Calculated properties

* Ge2Si in C2/m: rVV10 computed smallest direct gap 0.512 eV
* CaAlSiH in P3m1, trigonal: HSEsol computed band gap 0.83 eV
* CoAl in P2_13, cubic, +1% uniaxial deformation along [001], cell otherwise fixed: EAM (force field) energy relative to the unstrained cell 0.332 meV/atom, uniaxial stress, positive in tension 0.969 GPa
* GaAl2B3N6 in P3m1, +4.5% shear strain between [11-20] and [1-100]: AM05 hole mass (harmonic mean over directions) 0.718 m_e
* AlAsO4 in I-4, +1.6% biaxial strain in the (001) plane: PBEsol volume 16.9 Å³/atom; vs expt.: unstrained AlAsO4 (P3121): volume = 13.63 Å³/atom (293 K, diffraction)
* TaSi5C6 in P3m1, +1% biaxial strain in the (0001) plane: GFN1-xTB (tight binding) density of states within about 0.4 eV of the Fermi level 0.222 states/eV per atom, energy relative to the unstrained cell 3.089 meV/atom, mean in-plane stress, positive in tension 4.210 GPa
* ZrTa3Si4 in Pmm2, orthorhombic, pressure: 12 GPa: r2SCAN density of states within about 0.2 eV of the Fermi level 0.374 states/eV per atom
* NiAl in R-3m, started as CuPt type: PBEsol density of states within about 0.2 eV of the Fermi level 0.394 states/eV per atom, mean Fermi velocity 6.304 10⁵ m/s
* K4Na4SiGe3As8 in C2, monoclinic, -3.6% biaxial strain parallel to (001), zero out-of-plane strain: PBE mean distance to the nearest neighbour 2.703 Å, shortest distance from As to its first shell of neighbours 2.385 Å, longest distance from As to its first shell of neighbours 2.479 Å
* Sc2Se3 in Pnma, +2% biaxial strain in the (100) plane: PBE mean electron effective mass 0.77 m_e
* Pb8SeTe7 in C2/m: PBE shortest distance from Pb to its first shell of neighbours 3.159 Å, longest distance from Pb to its first shell of neighbours 3.310 Å
* Sn2SeTe in P4/mmm: MACE-MPA-0 (machine-learned potential) formation energy -0.35 eV/atom
* CuGaS2 in P3m1, -3% biaxial strain in the (0001) plane, other dimensions held: PET-OMat-S (machine-learned potential) energy relative to the unstrained cell 19.10 meV/atom, mean in-plane stress, positive in tension -5.624 GPa
* TaSn2S3Se3 in P3m1, at 1 GPa: optB88-vdW volume 23.3 Å³/atom
* In3P2As in Imm2, orthorhombic: GFN1-xTB (tight binding) volume 27.0 Å³/atom
* IrPtCu in P3m1, trigonal: revPBE computed band gap 0.00 eV
* V2Pt2SSe7 in P3m1, trigonal: LDA density of states within about 0.4 eV of the Fermi level 0.515 states/eV per atom, spin polarisation near the Fermi level 68.92 %, largest spin moment on one atom 1.471 μB
* lonsdaleite Ge, sheared by +1.2% between the [11-20] and [0001] axes: AM05 (remark: without LO-TO splitting) highest zone-center phonon frequency 300 cm-1; vs expt.: unstrained Ge (4-layer polytype, P63/mmc): highest zone-centre phonon = 299 cm⁻¹ (powder, Raman)
* Pt5Pd3Si8 in Pm, monoclinic, +1% uniaxial strain parallel to [001]: PET-OMAD-S (machine-learned potential) energy relative to the unstrained cell 0.663 meV/atom, uniaxial stress, positive in tension 1.481 GPa
* B1 LaSe, pressure: 1.5 GPa: rev-vdW-DF2 density of states within about 0.2 eV of the Fermi level 0.521 states/eV per atom, mean Fermi velocity 8.179 10⁵ m/s
* GaAl3N4 in P3m1, trigonal, +1.6% uniaxial strain parallel to [0001]: LDA volume 10.6 Å³/atom
* Si5C3Ge2 in Imm2, +1% uniaxial strain along [001]: PET-MAD-S 1.6 (machine-learned potential) volume 13.7 Å³/atom
* ScGaN2 in P4/mmm, on the lattice of ScInN2: PET-MAD-S 1.6 (machine-learned potential) lowest optical phonon at the zone centre (negative if imaginary) -182.2 cm⁻¹
* Co10Rh5Ni in Pm: PET-OMat-S (machine-learned potential) formation energy 0.03 eV/atom